At the r2SCAN level, trirutile Ta2VO6 shows a V/N of 12 Å^3/atom. In experiments on it, the volume is 11.05 Å³/atom (diffraction). At the r2SCAN level, tetragonal BiNbO4 (#119) shows a V/N of 16 Å^3/atom. In experiments on BiNbO4 (P-1), the volume is 13.55 Å³/atom (diffraction). At the r2SCAN level, orthorhombic Mg2AuGa3 (#63) shows a V/N of 18 Å^3/atom. At the PBEsol level, trigonal Li4Ni5Al9 (#164) shows a V/N of 12 Å^3/atom.